Computed values

CsCl-type ScRu | PBEsol | lattice constant a 3.169 Å | theoretical density 7.620 g/cm^3 | average nearest-neighbor distance 2.744 Å [experimental value: a = 3.203 Å (experimental lattice constant quoted from earlier work), density 7.4 g/cm³ (B2)]
2H-tungsten(IV) selenide [P6₃/mmc, hexagonal], under 0.5 GPa | PBE+D3(BJ) | lattice constant a 3.273 Å | lattice parameter c 12.71 Å | theoretical density 9.625 g/cm^3 | average nearest-neighbor distance 2.532 Å | shortest Se–neighbor distance in the first coordination shell 2.532 Å | maximum first-shell bond length around selenium 2.532 Å [experimental value: WSe2 (P63/mmc) at ambient pressure: density 9.2 g/cm³; WSe2 (hexagonal, P63/mmc) at ambient pressure: a = 3.28, c = 12.98 Å]
Ni₄GeSi₃ [R3, rhombohedral] | PBEsol | lattice constant a 6.363 Å | lattice parameter c 7.900 Å | theoretical density 7.044 g/cm^3 | average nearest-neighbor distance 2.360 Å | shortest Si–neighbor distance in the first coordination shell 2.342 Å | maximum first-shell bond length around silicon 2.825 Å
PbSiGe₂ [P4̄m2, tetragonal] | PBEsol | lattice constant a 4.144 Å | lattice parameter c 6.012 Å | theoretical density 6.120 g/cm^3 | average nearest-neighbor distance 2.507 Å | shortest Si–neighbor distance in the first coordination shell 2.450 Å | maximum first-shell bond length around silicon 2.450 Å
TiWN₂ [P6̄m2, hexagonal], under 4 GPa | r2SCAN | lattice constant a 2.859 Å | lattice parameter c 5.477 Å | theoretical density 11.13 g/cm^3 | average nearest-neighbor distance 2.129 Å | mean Ti-site bond distance (CN = 6) 2.177 Å
Ga₄P₃As [Cm, monoclinic] | PBE | lattice constant a 14.61 Å | lattice constant b 3.923 Å | lattice parameter c 6.796 Å | theoretical density 4.303 g/cm^3 | average nearest-neighbor distance 2.395 Å | conventional-cell β 117.7 degrees
GeSi₂O₆ [C2, monoclinic], under uniaxial strain of +2.4% in the [100] direction | PBE | lattice constant a 9.022 Å | lattice constant b 4.987 Å | lattice parameter c 5.545 Å | theoretical density 2.992 g/cm^3 | average nearest-neighbor distance 1.645 Å | shortest Si–neighbor distance in the first coordination shell 1.628 Å
In₂AlTe₂S₂ [P3m1, trigonal] | PBE+D3(BJ) | lattice constant a 4.239 Å | lattice parameter c 12.26 Å | theoretical density 5.011 g/cm^3 | average nearest-neighbor distance 2.627 Å | shortest Te–neighbor distance in the first coordination shell 2.723 Å | maximum first-shell bond length around tellurium 3.005 Å
Li₈HfO₆ [R3̄, rhombohedral], +1.5% (0001) biaxial strain | PBEsol | lattice constant a 5.515 Å | lattice parameter c 15.19 Å | theoretical density 4.109 g/cm^3 | average nearest-neighbor distance 1.943 Å | shortest Li–neighbor distance in the first coordination shell 1.898 Å | maximum first-shell bond length around lithium 2.625 Å
InAlN2 [I-42d], +3.6% biaxial strain in the (001) plane | PBEsol | lattice constant a 4.869 Å | lattice parameter c 8.765 Å | theoretical density 5.429 g/cm^3 | average nearest-neighbor distance 1.981 Å | shortest Al–neighbor distance in the first coordination shell 1.914 Å | maximum first-shell bond length around aluminum 1.914 Å
HfSSe [R3m, rhombohedral], under uniaxial strain of +1.2% in the [11̄00] direction | r2SCAN+D3(BJ) | lattice constant a 3.609 Å | lattice parameter c 19.03 Å | theoretical density 6.773 g/cm^3 | average nearest-neighbor distance 2.597 Å | shortest Hf–neighbor distance in the first coordination shell 2.553 Å | maximum first-shell bond length around hafnium 2.695 Å
MnCoNi6 [P4/mmm] | PBEsol | lattice constant a 3.484 Å | lattice parameter c 7.007 Å | theoretical density 9.097 g/cm^3 | average nearest-neighbor distance 2.448 Å
Sn₄S₅Se₃, two-dimensional (2D) nanosheet | PBEsol | lattice constant a 3.706 Å | lattice constant b 12.81 Å | average nearest-neighbor distance 2.601 Å | height difference Δz between the highest and lowest atoms 3.298 Å
SrTi₂ZrO₆ [P4/mmm, tetragonal], under 16 GPa | PBE | lattice constant a 3.805 Å | lattice parameter c 7.556 Å | theoretical density 5.625 g/cm^3 | average nearest-neighbor distance 2.037 Å | shortest Sr–neighbor distance in the first coordination shell 2.691 Å | maximum first-shell bond length around strontium 2.815 Å
TiW4 [Fmmm], +0.8% biaxial strain in the (001) plane | PBEsol | lattice constant a 3.171 Å | lattice constant b 4.514 Å | lattice parameter c 22.14 Å | theoretical density 16.42 g/cm^3 | average nearest-neighbor distance 2.718 Å | shortest W–neighbor distance in the first coordination shell 2.715 Å
LiAlH₄ (LAH) [I4₁/a, tetragonal], under uniaxial strain of -1% in the [001] direction | PBEsol | lattice constant a 4.513 Å | lattice parameter c 9.838 Å | theoretical density 1.258 g/cm^3 | average nearest-neighbor distance 1.714 Å | shortest Li–neighbor distance in the first coordination shell 2.019 Å | maximum first-shell bond length around lithium 2.097 Å [experimental value: unstrained LiAlH4 (phase not stated): density 0.917 g/cm³ (298 K, monoclinic)]
WMoS₄ [P6̄m2, hexagonal], +1% (0001) biaxial strain | PBE+D3(BJ) | lattice constant a 3.183 Å | lattice parameter c 12.05 Å | theoretical density 6.407 g/cm^3 | average nearest-neighbor distance 2.410 Å | shortest Mo–neighbor distance in the first coordination shell 2.407 Å | maximum first-shell bond length around molybdenum 2.407 Å
ZnNi₂O₄ [Fd3̄m, cubic], FM | PBE | lattice constant a 8.281 Å | theoretical density 5.772 g/cm^3 | average nearest-neighbor distance 1.968 Å
monoclinic nickel diphosphide, +0.8% (100) biaxial strain | PBEsol | lattice constant a 6.284 Å | lattice constant b 5.611 Å | lattice parameter c 5.623 Å | theoretical density 4.660 g/cm^3 | average nearest-neighbor distance 2.194 Å | shortest P–neighbor distance in the first coordination shell 2.194 Å [experimental value: NiP2 (C2/c): a = 6.374, b = 5.616, c = 5.629 Å (single crystal, 100 K, single-crystal X-ray diffraction, on the paper's own axes); unstrained NiP2 (C2/c): density 4.576 g/cm³ (x-ray)]
Zr2TaCo2Si3 [Cmc21], -1.6% biaxial strain in the (001) plane | PBEsol | lattice constant a 3.673 Å | lattice constant b 9.712 Å | lattice parameter c 12.78 Å | theoretical density 8.241 g/cm^3 | average nearest-neighbor distance 2.392 Å | shortest Zr–neighbor distance in the first coordination shell 2.648 Å
V₂MnCo [P4/mmm, tetragonal] | PBEsol | lattice constant a 2.853 Å | lattice parameter c 5.646 Å | theoretical density 7.795 g/cm^3 | average nearest-neighbor distance 2.453 Å
WN2 [P-6m2], -1% uniaxial strain along [1-100] | PBEsol | lattice constant a 2.876 Å | lattice parameter c 3.895 Å | theoretical density 12.53 g/cm^3 | average nearest-neighbor distance 1.630 Å | shortest N–neighbor distance in the first coordination shell 1.408 Å | maximum first-shell bond length around nitrogen 1.408 Å [experimental value: unstrained WN2 (phase not stated): density 7.7 g/cm³ (298 K)]
Gd₂Tl₂SbBi₃ [P6/mmm, hexagonal] | PBE+U | lattice constant a 13.92 Å | lattice parameter c 4.538 Å
SiGe₅N₈ [Pm, monoclinic], +1.2% (001) biaxial strain | PBEsol | lattice constant a 8.103 Å | lattice constant b 3.104 Å | lattice parameter c 7.986 Å | theoretical density 4.826 g/cm^3 | average nearest-neighbor distance 1.823 Å | shortest Si–neighbor distance in the first coordination shell 1.743 Å
LuNi₃Al₂ [P6/mmm, hexagonal] | PBE | lattice constant a 5.160 Å | lattice parameter c 3.788 Å
In₂SeS [R3m, rhombohedral], under uniaxial strain of +0.75% in the [0001] direction | PBE+D3(BJ) | lattice constant a 3.955 Å | lattice parameter c 24.72 Å | theoretical density 5.068 g/cm^3 | average nearest-neighbor distance 2.598 Å | shortest S–neighbor distance in the first coordination shell 2.555 Å | maximum first-shell bond length around sulfur 2.555 Å
Si5Ge4Sn [R3m], -1.6% biaxial strain in the (0001) plane | PBE | lattice constant a 3.954 Å | lattice parameter c 49.84 Å | theoretical density 4.057 g/cm^3 | average nearest-neighbor distance 2.420 Å | shortest Si–neighbor distance in the first coordination shell 2.365 Å | maximum first-shell bond length around silicon 2.427 Å
CsPbClI₂ [Pmmm, orthorhombic] | PBE | lattice constant a 4.703 Å | lattice constant b 5.653 Å | lattice parameter c 8.585 Å | theoretical density 4.579 g/cm^3 | average nearest-neighbor distance 3.285 Å
Hf2P3I3 [Pm], +1% biaxial strain in the (001) plane | PBE+D3(BJ) | lattice constant a 7.932 Å | lattice constant b 3.694 Å | lattice parameter c 8.792 Å | theoretical density 5.869 g/cm^3 | average nearest-neighbor distance 2.549 Å | shortest P–neighbor distance in the first coordination shell 2.205 Å
CaFe3Cr4O12 [Im-3] | PBE+U | lattice constant a 7.474 Å
tetragonal LaOBiS₂ | PBE+D3(BJ) | lattice constant a 4.021 Å | lattice parameter c 13.92 Å | theoretical density 6.317 g/cm^3 | average nearest-neighbor distance 2.521 Å | shortest S–neighbor distance in the first coordination shell 2.501 Å | maximum first-shell bond length around sulfur 2.859 Å [experimental value: a = 4.065, c = 13.861 Å (tetragonal layered, CeOBiS2 type, 300 K, synchrotron powder XRD)]
YSc₂N₃ [P3̄m1, trigonal], -1.6% (0001) biaxial strain | PBE | lattice constant a 3.238 Å | lattice parameter c 8.111 Å | theoretical density 4.981 g/cm^3 | average nearest-neighbor distance 2.291 Å | shortest N–neighbor distance in the first coordination shell 2.274 Å | maximum first-shell bond length around nitrogen 2.372 Å